Crystal, Space group, Case, Method, Remark, Result, lab value
MgVO3, Cmcm, "ε_[001] = -2%, uniaxial", r2SCAN, -, maximum local spin moment 0.788 μB; ΔE vs. the undeformed cell 3.681 meV atom⁻¹; σ_uniaxial (tensile > 0) -4.258 GPa, -
B2 MgAg, Pm-3m, -, HSE06, -, DOS within ~0.4 eV of E_F 0.288 states/eV per atom, -
K2ScTlI6, R3, -, PBEsol, -, lowest Γ-point phonon frequency excluding acoustic modes (imaginary reported as negative) 27.83 1/cm; average high-frequency dielectric constant 4.375; directionally averaged long-wavelength refractive index 2.092, -
Mn3Ga2Al, Cmmm, -, PET-OMat-S (machine-learned potential), without LO-TO splitting, ω_max(Γ) 317 1/cm, -
gray antimony (Sb), -, +0.5% isotropic strain within the (11-20) plane, r2SCAN, -, ΔE vs. the undeformed cell 0.331 meV atom⁻¹; average of the two in-plane principal stresses (tension taken as positive) 0.330 GPa, -
CaBi2ZrO6, R3, P = 6 GPa, r2SCAN, -, cell length a 5.859 Å; unit cell dimension c 14.26 Å; theoretical density 7.582 g/cm³; mean distance to the closest neighbouring atom 2.150 Å, -
Pb4SSe2Te, P2/m, -, HISS, -, volume per atom 29.7 A^3/atom, -
Ti3TaAl4, C2/m, -, r²SCAN+SOC, -, DOS within ~0.2 eV of E_F 0.649 states/eV per atom, -
MoCr7, I4/mmm, +1% biaxial strain in the (001) plane, SCAN, -, DOS within ~0.2 eV of E_F 0.619 states/eV per atom, -
CaAgCu4, F-43m, -, PBEsol, -, volume per atom 14.6 A^3/atom, -
MgCd2Zn2O5, R3m, -, r2SCAN, -, lowest Γ-point phonon frequency excluding acoustic modes (imaginary reported as negative) 32.35 1/cm, -
Cs4Cu4Te3Se, Cm, "ε_[100] = -3%, uniaxial", DD-r²SCANH, -, computed E_g^dir 3.378 eV, -
MgAl2GeN4, I-42m, -, LAK, -, volume per atom 11.1 A^3/atom, -
Ca4SeS5, Cm, -, PET-OMAD-S (machine-learned potential), -, volume per atom 22.0 A^3/atom, -
LiAgZnBr4, I-4, -, HSE06, -, computed E_g 4.06 eV, -
V3Mo5, P4/mmm, -1.5% isotropic strain within the (001) plane, PBEsol, -, volume per atom 14.1 A^3/atom, -
HfCuGa2, P4/mmm, -, PET-OMAD-S (machine-learned potential), -, lowest Γ-point phonon frequency excluding acoustic modes (imaginary reported as negative) 94.96 1/cm, -
RbCaIrH6, F-43m, -, HSE06, -, volume per atom 12.9 A^3/atom, -
In2MnMgF6, Fm-3m, -, HSE06, -, computed E_g 3.85 eV, -
FrYSe2, R-3m, "ε_[11-20] = -1.6%, uniaxial", PBEsol, without LO-TO splitting, ω_max(Γ) 203 1/cm, -
Ti8PbGe3, Imm2, P = 2.5 GPa, r2SCAN, -, volume per atom 16.1 A^3/atom, -
Nb4Rh4SbAs3, P-43m, -, r2SCAN, -, volume per atom 18.2 A^3/atom, -
V2GaC MAX phase, -, "ε_[11-20] = +3.6%, uniaxial", LDA, -, volume per atom 11.6 A^3/atom, -
KN3, R-3m, -, PBEsol, -, lowest Γ-point phonon frequency excluding acoustic modes (imaginary reported as negative) 128.3 1/cm; average high-frequency dielectric constant 2.232; directionally averaged long-wavelength refractive index 1.494; double refraction (n_e − n_o) 0.384, "KN3 (I4/mcm): electronic permittivity = 2.3, size of the birefringence = 0.14 (at 589 nm, approximate value)"
Ga3AlAsP3, Pmm2, -, vdW-DF3-opt2, -, formation energy -0.42 eV/atom, -
In2Te, Cmcm, +1% biaxial strain in the (100) plane, HISS+SOC, -, volume per atom 31.1 A^3/atom, -
Ac4Se3STe2, Cm, "ε_[010] = +0.5%, uniaxial", PET-MAD-S 1.6 (machine-learned potential), -, volume per atom 35.6 A^3/atom, -
W4NiGaC2, P-6m2, -, HSE06, "doubtful: the average over energy may be far from the value at the Fermi level itself, and can even change the other way", DOS within ~0.2 eV of E_F 0.425 states/eV per atom, -
tetradymite-type Sb2SeTe2, R-3m, P = 3 GPa, r²SCAN+D3(BJ), -, volume per atom 28.7 A^3/atom, "Sb2SeTe2 (R-3m) at ambient pressure: volume = 30.32 Å³/atom (302 K, diffraction)"
BaSrTaNbO7, P1, -, LDA, doubtful: it includes the strain energy of another functional's geometry, formation energy -3.21 eV/atom, -
Na2TiCrSe4, P2/m, -, r²SCAN+SOC, -, maximum local spin moment 3.313 μB; magnitude of the largest atomic orbital magnetic moment 0.022 μB, -
HfNbCN, Pmma, -, r2SCAN, -, theoretical density 10.73 g/cm³; mean distance to the closest neighbouring atom 2.209 Å; cell length a 5.410 Å; b-axis lattice constant 3.159 Å; unit cell dimension c 5.386 Å; average nearest-neighbor distance at the 6-coordinate Nb site 2.260 Å, -